| crystal | symmetry | case | expt. | method | remark | mean atomic volume [Å^3/atom] |
|---|---|---|---|---|---|---|
| orthorhombic GeS | - | - | volume = 20.48 Å³/atom (diffraction) | LDA | - | 19.0 |
| monoclinic C1 Ge5 Si6 | Cm | - | - | r2SCAN | - | 19.0 |
| trigonal Cd2 Hg1 S3 | P3m1 | - | - | PBEsol | - | 24.9 |
| monoclinic Al1 In2 N6 Sc3 | C2/m | (001) in-plane biaxial strain of -2.4% | - | MACE-MPA-0+D3(BJ) (machine-learned potential) | - | 10.9 |
| orthorhombic Hf1 O6 Si1 Ta1 | Imm2 | - | - | r2SCAN | - | 9.7 |
| monoclinic C2 Ge3 Si4 Sn1 | Cm | (001) in-plane biaxial strain of +1% | - | PBEsol | - | 17.6 |
| matlockite-type BaFI | - | - | volume = 28.74 Å³/atom (diffraction) | PBEsol | - | 27.7 |
| rhombohedral As2 In5 P3 | R3m | (0001) in-plane biaxial strain of -2.4% | - | GFN1-xTB (tight binding) | - | 26.4 |
| rhombohedral Cl3 Cs1 Pb1 | R3m | (0001) in-plane biaxial strain of -1% | unstrained Cl3 Cs1 Pb1 (Pm-3m): volume = 35.22 Å³/atom (diffraction) | SevenNet-l3i5 (machine-learned potential) | doubtful | 37.5 |
| Hg2Zn2Se2TeS | P3m1 | - | - | PBEsol | - | 25.9 |
| In3P2As | C222 | - | - | GFN1-xTB (tight binding) | - | 27.0 |
| orthorhombic Al1 Ga1 N2 | Pmc2$_{1}$ | ε_[010] = -2%, uniaxial | - | PBE | - | 11.1 |